* SnGeSiN<sub>4</sub> [#6], neutral Ge on the Si site (site 1 of 2), supercell size: 28 atoms: DFT-LDA computed energy of the lowest unoccupied state relative to the highest occupied state 1.625 eV
* WTaTi<sub>2</sub>N<sub>2</sub> [#99]: DFT (PBEsol) average volume per atom 12.0 Å^3/atom
* PbGa<sub>9</sub>Pd<sub>2</sub> [#83], well-separated dopants: RPBE average DOS within approximately ±0.4 eV of the Fermi level 0.297 states/eV per atom
* rock-salt CdS [Fm-3m], (001) surface, 16.2 Å film: DFT (PBEsol) EA 5.02 eV [measured: CdS (P63mc): electron affinity 4.5 eV (n-type)]
* carbon, substitutional P in a sheet, substituted fraction x = 1/32: PET-OMat-S+D3(BJ) (machine-learned potential) substitution energy 2.63 eV
* Mg<sub>2</sub>PBr [#160]: PET-MAD-S 1.6 (machine-learned potential) average volume per atom 27.3 Å^3/atom
* wurtzite indium nitride [#186]: HSE06 hybrid DFT computed lowest direct bandgap 0.728 eV [measured: band gap 0.7 eV (wurtzite, 298 K, approximate)]
* anatase HfO2 [I41/amd], (100) surface, 8.0 Å film: CHGNet 0.3.0 (machine-learned potential) specific surface energy 0.87 J/m^2
* cubic perovskite lanthanum titanium trioxide: SevenNet-0 (machine-learned potential) average volume per atom 12.4 Å^3/atom [measured: volume 12.05 Å³/atom (diffraction)]
* Ga2Al2PSb3 [R3m], neutral P vacancy, 32-atom cell, from the pure elements: DFT (PBEsol) formation energy 2.39 eV
* Re<sub>2</sub>AuAgO<sub>8</sub> [#82]: DFT-LDA (remark: doubtful) direction-averaged hole mass m<sub>h</sub> (harmonic mean) 1.976 m0
* moissanite-6H (silicon carbide), substitutional P on the C site (site 2 of 3), substituted fraction x = 1/24: DFT (PBEsol) computed widest band gap in the vicinity of the Fermi level 0.863 eV, computed energy of the lowest unoccupied state relative to the highest occupied state 0.000 eV [measured: undoped SiC (α (mainly 6H), P63mc): band gap 2.86 eV (298 K)]
* Al<sub>2</sub>InYGa<sub>2</sub>N<sub>6</sub> [#8]: DFT (PBEsol) crystal density 6.394 g cm⁻³, mean nearest-neighbour distance 2.104 Å, a-axis lattice constant 16.05 Å, unit cell dimension b 3.098 Å, lattice parameter c 5.320 Å, angle β between the conventional lattice vectors a and c 109.2 deg
* SnZrS<sub>4</sub> [#74], (110) slab, slab thickness = 10.3 Å: HSE06@PBE E<sub>vac</sub> − E<sub>VBM</sub> 6.80 eV
* AlGa<sub>5</sub>P<sub>3</sub>As<sub>3</sub> [#6], neutral As vacancy (site 2 of 3), supercell size: 24 atoms: RPBE+D3 computed widest band gap in the vicinity of the Fermi level 0.345 eV, computed energy of the lowest unoccupied state relative to the highest occupied state 0.000 eV
* ilmenite-type LiTaO3 [R-3], (0001) surface, 9.7 Å film: DFT (PBE) computed energy gap 4.58 eV [measured: bulk LiTaO3 (R3c): band gap 4.7 eV]
* CuLiBr<sub>2</sub> [#115], two-dimensional structure, layer number N = 1: HSE06 hybrid DFT EA 2.58 eV
* CaSrK<sub>5</sub>P<sub>3</sub> [#119]: DFT (PBE) direction-averaged hole mass m<sub>h</sub> (harmonic mean) 0.636 m0, arithmetic mean of the Voigt and Reuss shear moduli 12.63 GPa, polycrystalline Young's modulus (Hill) 31.55 GPa, max. Γ phonon freq. (computed cell) 220.4 cm^-1, isotropic Poisson ratio (VRH) 0.249, longitudinal wave velocity of the polycrystalline aggregate 4.262 km s⁻¹
* Hf2Au [I4/mmm], Nb substituting for Hf, 25% Nb: RPBE average DOS within approximately ±0.4 eV of the Fermi level 0.806 states/eV per atom
* zinc blende ZnTe, (110) slab, slab thickness = 4.4 Å: RPBE+D3(BJ) (remark: doubtful: it includes the strain energy of another functional's geometry) specific surface energy 0.61 J/m^2 [measured: surface energy 0.56 J/m² ((110) face, fracture energy, fracture experiments)]
* rutile-type zirconia, (100) slab, slab thickness = 12.3 Å: DFT (PBE) EA 3.84 eV [measured: ZrO2 (phase not stated): electron affinity 2.07 eV]
* In3AlO6 [R3], neutral Al-on-In antisite (site 1 of 3), 40-atom cell, from the pure elements: DFT (PBEsol) (remark: doubtful: it includes the strain energy of another functional's geometry) formation energy -2.85 eV
* HfTi3O8 [Immm]: GW (G0W0@PBE) computed energy gap 3.40 eV
* Ca2F3Cl [R3m], (11-20) surface, 7.8 Å film: WC E<sub>vac</sub> − E<sub>VBM</sub> 6.29 eV
* KNa4Cl5 [Immm]: DFT (PBEsol) a-axis lattice constant 4.030 Å, unit cell dimension b 5.809 Å, lattice parameter c 20.32 Å
* HfTiO4 [C2/m]: DFT (PBEsol) minimum interatomic distance 1.924 Å
* Sn<sub>2</sub>CuCoNb<sub>2</sub> [#156], (11-20) slab, slab thickness = 8.7 Å: DFT (PBEsol) mean nearest-neighbour distance 2.524 Å, film thickness t from the outermost nuclear positions 7.094 Å, minimum interatomic distance 2.332 Å
* rutile-type iridium oxide, (100) slab, slab thickness = 9.1 Å: DFT (PBE) specific surface energy 1.94 J/m^2
* Tl<sub>3</sub>SbS<sub>3</sub> [#160]: DFT (PBE) a-axis lattice constant 9.808 Å, lattice parameter c 7.651 Å, crystal density 6.496 g cm⁻³, mean nearest-neighbour distance 2.720 Å, avg. distance from Sb to its 3 NNs 2.469 Å [measured: a = 9.519, c = 7.364 Å (diffraction)]
* MgSe, (11-20) film, about 8 Å thick: HSE06 hybrid DFT EA 3.08 eV
* rutile MgF2 [P42/mnm], (100) surface, 11.6 Å film: PET-MAD-S 1.6 (machine-learned potential) specific surface energy 0.88 J/m^2
* ZrGeSi4N8 [Pm]: GFN1-xTB (tight binding) computed energy gap 1.76 eV